vdW-DF-C09 predicts that NbPCl (P6̄m2, No. 187) (at 3 GPa) has an average volume per atom of 18 Å³ per atom.
LDA predicts that ZnTe (P6₃mc, No. 186) (+1% uniaxial strain along [0001]) has an average volume per atom of 28 Å³ per atom. In experiments on unstrained ZnTe (F-43m), the volume is 28.08 Å³/atom (diffraction).
PBE predicts that 1T-CrTe₂ (P3̄m1, No. 164) has a magnetic moment of 0.9 μ_B/atom. Experiment gives it a saturation moment per atom of 0.5667 μB.
PBEsol gives In₃P₂As (Cc, No. 9) an average volume per atom of 26 Å³ per atom.
vdW-DF-cx gives PbCaFeBiO₆ (F4̄3m, No. 216) a magnetic moment of 0.3 μ_B/atom.
HSE06 gives Pb₃SnTi₂O₉ (P4mm, No. 99) a computed band gap of 2.3 eV.
PET-OMat-S (machine-learned potential) predicts that HfSeTe (P3m1) (remark: doubtful: it includes the strain energy of another functional's geometry) has a ΔHf of -1.1 eV per atom.
revPBE gives Ag₉InBi₂ (P6̄m2, No. 187) a DOS near EF (about ±0.4 eV) of 0.323 states/eV per atom.
HSE06@PBE predicts that SnSi₃O₈ (C2/m, No. 12) has a computed min. direct gap of 5.366 eV.
LDA gives V₄CN₃ (Cmmm, No. 65) (on the lattice of Nb4CN3) a magnetic moment of 0.0 μ_B/atom.
r2SCAN gives La3YN (Pm-3m) (remark: doubtful: it includes the strain energy of another functional's geometry) a ΔHf of -0.6 eV per atom.
LDA gives an atomically thin sheet of ZnBi₂Te₄ (+3.6% biaxial strain in its plane) a computed band gap of 0.5 eV.
PET-OMat-S (machine-learned potential) gives AlN (Fm3̄m, No. 225) (remark: without LO-TO splitting) a highest phonon wavenumber at q = 0 (without LO–TO splitting) of 410 cm⁻¹. Measurements on AlN (F-43m) find a highest zone-centre phonon of 646 cm⁻¹ (film, infrared spectroscopic ellipsometry).
CHGNet 0.3.0 (machine-learned potential) gives YBiV2O8 (I-4m2) (+3% biaxial strain in the (110) plane, other dimensions held) an elastic strain energy of 18.87 meV atom⁻¹ and a direction-averaged in-plane stress σip (positive for tension) of 6.676 GPa.
SevenNet-0+D3(BJ) (machine-learned potential) gives rock-salt KCl (Fm3̄m, No. 225) an average volume per atom of 31 Å³ per atom. In the lab, it shows a volume of 31.15 Å³/atom (diffraction).
PBEsol gives Si₃As₄ (P31c, No. 159) (-3.6% biaxial strain in the (0001) plane) an average volume per atom of 22 Å³ per atom.